DFT results

[PBE] Sc3CdAg2Sn3 (space group Amm2) (remark: doubtful): density of states within about 0.4 eV of the Fermi level = 0.475 states/eV per atom
[HSE06@PBE] wurtzite AlSb (space group P63mc): calculated smallest direct gap = 1.589 eV [experimental value: AlSb (phase not stated): smallest direct gap 2.3 eV (0 K, at zone centre)]
[PBEsol+U] Nb2MnCoSb2 (space group R3m), neutral vacancy on the Nb sublattice (V_Nb) (10-fold site), 24 atoms per supercell (remark: doubtful): net spin moment of the cell = 4.999 μB, largest spin moment on one atom = 3.202 μB
[PBEsol] tungsten phosphide, (11-20)-cut slab, t ≈ 10 Å, outermost P atoms replaced with Sb: work function = 4.57 eV
[r2SCAN] HfSnGe2Si2N8 (space group P1), neutral vacancy on the Si sublattice (V_Si) (site 2 of 2), 28 atoms per supercell: net spin moment of the cell = 4.001 μB
[PBEsol+D3] In3Sb3SeS2Te6, sheet (remark: doubtful): ionization potential = 5.50 eV
[HSE03] ordered AlP0.6As0.4(11-20) surface (space group R3m), 7.9-Å-thick slab: calculated smallest direct gap = 2.018 eV
[PBE+D3(BJ)] ordered In0.5Ga0.5Se (space group P-6m2), In-site Hg (Hg_In), 1 of 8 replaced (remark: doubtful: the moment doesn't fit the electron count, so bands are partly filled on this k-mesh): calculated gap between filled and empty levels = 0.000 eV
[r2SCAN] GaB2As3 (space group Cm), neutral As antisite on the Ga site (As_Ga), 30-atom supercell, referenced to the pure elements: formation energy = 2.49 eV
[AM05] FeNiF4 (space group Cmmm) (remark: doubtful: the moment doesn't fit the electron count, so bands are partly filled on this k-mesh): calculated widest gap near the Fermi level = 0.500 eV, calculated gap between filled and empty levels = 0.000 eV
[PBEsol] ordered HgSe0.25Te0.75 (space group Fmm2): volume = 33.1 Å³ per atom
[PBEsol] Co3Fe (space group Pm-3m), neutral vacancy on the Co sublattice (V_Co), Co-rich case, periodic cell with 32 atoms: formation energy = 1.95 eV
[RPBE] TiGeSi(001) surface (space group C2/c), 10.9-Å-thick slab: work function = 3.78 eV
[LDA] alpha-cristobalite SiO2 (space group P41212), (001) surface, 5.3 Å film: electron affinity = 4.65 eV [experimental value: SiO2 (phase not stated): electron affinity 0.9 eV]
[PBEsol] EuMg2Bi2 (space group P-3m1): formation energy = -0.59 eV per atom
[PBEsol] Nb4Zn2AgAl6Si3 (space group Pmm2): density of states within about 0.4 eV of the Fermi level = 0.359 states/eV per atom
[MACE-MPA-0 (machine-learned potential)] HfTiZr2O8 (space group I-42m), neutral Hf-on-Zr antisite, 48-atom cell, from the pure elements: formation energy = -0.59 eV
[PET-OMAD-S+D3(BJ) (machine-learned potential)] In2SeS (space group P3m1), sheet, 4 layers: cleavage energy = 0.53 J/m²
[PBEsol] In2Ga4N3As3 (space group Cm), As-site S (S_As) (4-fold site), dopant: S, 11.1%: calculated gap between filled and empty levels = 0.000 eV
[revPBE] InGa2N3 (space group P6_3mc), Ga-site Fe (Fe_Ga) (site 1 of 2), 1 of 12 replaced: net spin moment of the cell = 5 μB, largest spin moment on one atom = 3.901 μB
[rev-vdW-DF2] ordered Hf0.5Ti0.5Si2 (space group Pm): density of states within about 0.4 eV of the Fermi level = 0.288 states/eV per atom
[LDA] AsPS3 (space group P21/c), sheet, 4 layers: electron affinity = 3.93 eV
[LDA] CaCl2 (space group Fm-3m), (311) surface, 10.0 Å film: electron affinity = 3.33 eV
[PBE+D3(BJ)] ordered In0.75Ga0.25P (space group P1), neutral In antisite on the Ga site (In_Ga), 32 atoms per supercell: calculated widest gap near the Fermi level = 0.818 eV, calculated gap between filled and empty levels = 0.818 eV [experimental value: In0.75Ga0.25P (P63mc): band gap 1.6 eV (nanostructure, 10 K, photoluminescence assigned to band-to-band emission)]
[r2SCAN] ordered AlSb0.5As0.5 (space group P-4m2), neutral vacancy on the Sb sublattice (V_Sb), 32-atom supercell, referenced to the pure elements (remark: doubtful: it includes the strain energy of another functional's geometry): formation energy = 3.37 eV
[PBE] InGa2As3 (space group P3m1), (11-20) surface, 8.4 Å film: mean distance to the nearest neighbour = 2.510 Å, distance between the film's outermost nuclei = 7.162 Å, shortest distance between two atoms = 2.470 Å
[MACE-MPA-0 (machine-learned potential)] InAlSe3 (space group Cc): shear modulus (Hill average) = 15.40 GPa, Young's modulus (Hill average) = 38.33 GPa, highest zone-centre vibration of the computed cell = 374.1 cm⁻¹, Poisson's ratio (Hill average) = 0.244, longitudinal speed of sound in a polycrystal = 3.213 km/s, transverse speed of sound in a polycrystal = 1.869 km/s
[PBE] PbSnSSe (space group R3m), neutral Sn-on-S antisite, 28-atom cell, from the pure elements: formation energy = 2.34 eV
[BLYP] vanadium mononitride(11-20) surface (space group P6_3mc), 7.4-Å-thick slab: work function = 3.58 eV [experimental value: VN (Fm-3m): work function 3.56 eV]
[HSE06@PBE] Na2LiN3O6(010) surface (space group Imm2), 10.3-Å-thick slab: calculated band gap = 4.35 eV
[WC] ordered Hf0.5Ti0.5O2(100) surface (space group Pmma), 5.8-Å-thick slab (remark: doubtful: it includes the strain energy of another functional's geometry): surface energy = 1.00 J/m²
[EAM (force field)] Nb (space group Im-3m), (111) surface, 5.7 Å film: surface energy = 2.46 J/m² [experimental value: Nb (Im-3m): mean surface energy 2.1 J/m² (high temperature, near melting point)]